Simulation summary

According to TM, Ni3Sn-type MoRh3 has a volume of 14.0 Å³/atom. In experiments on it, the volume is 14.02 Å³/atom (diffraction).
At the SevenNet-0 (machine-learned potential) level, CsInBr3 (cesium indium bromide) in Imm2 shows a volume of 48.4 Å³/atom.
At the HISS level, Cd2MnSe3 (cadmium manganese selenide) in P6_3mc (remark: not the ground state) shows a volume of 27.8 Å³/atom.
According to PET-OMat-S (machine-learned potential), Ti2Ge (titanium germanide) in P6_3/mmc has a volume of 15.8 Å³/atom.